BaV2O5(SeO3) in Pnma | r2SCAN | clamped-ion permittivity ε$_∞$ computed with the r2SCAN functional 4.23
CuGa$_2$TaN$_4$ in Pmn2$_1$ | r2SCAN | clamped-ion permittivity ε$_∞$ computed with the r2SCAN functional 7.05
Mg$_2$CdSeS$_2$ in Cmc2$_1$ | r2SCAN | clamped-ion permittivity ε$_∞$ computed with the r2SCAN functional 4.45
PbCdS$_2$ in R$\bar{3}$m | r2SCAN | clamped-ion permittivity ε$_∞$ computed with the r2SCAN functional 10.44
LiNbO3-type magnesium metastannate | r2SCAN | clamped-ion permittivity ε$_∞$ computed with the r2SCAN functional 3.74
ZnZrO3 in R3c | r2SCAN | clamped-ion permittivity ε$_∞$ computed with the r2SCAN functional 4.58
strontium hexafluorogermanate (SrGeF$_6$) in R$\bar{3}$ | r2SCAN | clamped-ion permittivity ε$_∞$ computed with the r2SCAN functional 2.23
KSn$_2$I$_4$Br in P2$_1$/c | r2SCAN | clamped-ion permittivity ε$_∞$ computed with the r2SCAN functional 5.14
ZnBe$_3$Se$_4$ in Cm | r2SCAN | clamped-ion permittivity ε$_∞$ computed with the r2SCAN functional 5.78
CdAl$_2$SiP$_4$ in I$\bar{4}$ | r2SCAN | clamped-ion permittivity ε$_∞$ computed with the r2SCAN functional 8.37
MgZn3O4 in Cm | r2SCAN | clamped-ion permittivity ε$_∞$ computed with the r2SCAN functional 3.81
ZnO in Pmmn | r2SCAN | clamped-ion permittivity ε$_∞$ computed with the r2SCAN functional 4.47 [measured: ZnO (P63mc): electronic permittivity 3.7]
K2Si2H7 in R3 | r2SCAN | clamped-ion permittivity ε$_∞$ computed with the r2SCAN functional 2.98
HT-clinoenstatite magnesium metasilicate | r2SCAN | clamped-ion permittivity ε$_∞$ computed with the r2SCAN functional 2.68 [measured: MgSiO3 (Pbca): electronic permittivity 2.66 (along c, 60 K, polarised infrared reflectance)]
NaLi$_2$Al$_3$Sb$_2$Te$_2$Br$_2$ in P$\bar{4}$m2 | r2SCAN | clamped-ion permittivity ε$_∞$ computed with the r2SCAN functional 5.38
Ba$_3$MgSi$_2$O$_8$ in P$\bar{3}$m1 | r2SCAN | clamped-ion permittivity ε$_∞$ computed with the r2SCAN functional 3.28